crystal & space group & system & theory & remark & result & experimental value \\
\hline
ordered ZnS₀.₂Se₀.₈ & R3m, No. 160 & under biaxial strain of +1.2% in the (11-20) plane & PBEsol & - & lowest optical phonon at the zone centre (negative if imaginary) 38.06 cm⁻¹ & - \\
GeMnSr & P4/nmm, No. 129 & -1% axial strain in the [001] direction & PBEsol & - & mean transverse strain 0.161 % & - \\
ordered Mo₀.₂₅W₀.₇₅O₃ & Pm, No. 6 & under biaxial strain of +1.6% in the (001) plane & SCAN0 & - & calculated band gap 3.1 eV & - \\
AlCoIrNi & Pmmm, No. 47 & - & HISS & doubtful: it relaxed to a cell whose proportions differ from the given one's by over 8% & volume 13 Å³/atom & - \\
TiO2-II & Pbcn & -1% biaxial strain in the (001) plane & LDA & - & energy relative to the unstrained cell 2.436 meV/atom; mean in-plane stress, positive in tension -4.001 GPa & - \\
CuPt-ordered Ga₀.₅Al₀.₅As & - & pressure: 2 GPa & DD-RSH-CAM & - & calculated band gap 1.9 eV & - \\
boron nitride & P-6m2, No. 187 & +1.5% axial strain along [0001] at fixed cross-section & r²SCAN+rVV10 & - & lowest optical phonon at the zone centre (negative if imaginary) 50.94 cm⁻¹ & - \\
BBrO₃Pb₂ & P321, No. 150 & - & PBEsol & without LO-TO splitting & top optical phonon 1200 cm-1 & - \\
Al₂As₃In₂P & C2/m, No. 12 & - & PBEsol & without LO-TO splitting & top optical phonon 261 cm-1 & - \\
IrTi₃ & Fm-3m, No. 225 & - & r²SCAN-L & doubtful: the cells may be in different spin or electronic states, so their differences needn't come from the stated change & density of states within about 0.2 eV of the Fermi level 1.603 states/eV per atom; mean Fermi velocity 2.910 10⁵ m/s & - \\
CsPSr & R-3m, No. 166 & - & r2SCAN & - & volume 40 Å³/atom & - \\
P2Se & P21/m & +1.5% biaxial strain in the (001) plane, other dimensions held & LDA & without LO-TO splitting & top optical phonon 446 cm-1 & - \\
BrClTa & P3m1, No. 156 & - & r²SCAN+D3(BJ) & doubtful: the cells may be in different spin or electronic states, so their differences needn't come from the stated change & lowest optical phonon at the zone centre (negative if imaginary) 138.8 cm⁻¹ & - \\
Ag₃CdPt₆ & Pm, No. 6 & under biaxial strain of +0.75% in the (010) plane & PBEsol & - & calculated band gap 0.0 eV & - \\
rock-salt silver chloride & Fm-3m, No. 225 & +1.6% axial strain along [111] at fixed cross-section & HSE06 & doubtful: the pseudopotential, basis or grid may have caused an error & calculated band gap 1.8 eV & unstrained AgCl (Fm-3m): band gap 3.25 eV \\
BiSbO3 & Pna21 & +3% uniaxial strain along [100] & SevenNet-0 (machine-learned potential) & - & volume 19 Å³/atom & - \\
ordered Ge₀.₂₅Sn₀.₆₂₅Si₀.₁₂₅ & Cmm2, No. 35 & under biaxial strain of -1.5% in the (001) plane & r2SCAN & without LO-TO splitting & top optical phonon 351 cm-1 & - \\
AgLu₂Pd & P4/mmm, No. 123 & in the Sc₂PdAg lattice & PBEsol & - & lowest optical phonon at the zone centre (negative if imaginary) 85.35 cm⁻¹ & - \\
NiPdSrZn & R3m, No. 160 & - & PBEsol & doubtful & resistivity from phonons at 300 K (in the basal plane) 12.23 μΩ cm; resistivity from phonons at 300 K (along c) 38.95 μΩ cm; electron-phonon coupling constant λ 0.271; electrons' mean free path at 300 K 8.984 nm & - \\
MnPt & Pmma & - & MACE-MPA-0 (machine-learned potential) & not the ground state; without LO-TO splitting & top optical phonon 225 cm-1 & - \\
Ca2VAsO7 & Cm & +1% uniaxial strain along [100], other dimensions held & DD-r²SCANH & - & calculated band gap 7.0 eV & - \\
AlMnNi & P4/nmm, No. 129 & - & vdW-DF & - & density of states within about 0.2 eV of the Fermi level 0.821 states/eV per atom & - \\
AuBa₂P & Fm-3m, No. 225 & - & vdW-DF2 & - & hole mass (harmonic mean over directions) 0.315 m_e; shear modulus (Hill average) 17.56 GPa; Young's modulus (Hill average) 45.23 GPa; elastic constant C11 77.90 GPa; elastic constant C12 14.32 GPa & - \\
AlInN₄Sc₂ & R-3m, No. 166 & +2% axial strain in the [0001] direction & r2SCAN & - & calculated smallest direct gap 2.391 eV & - \\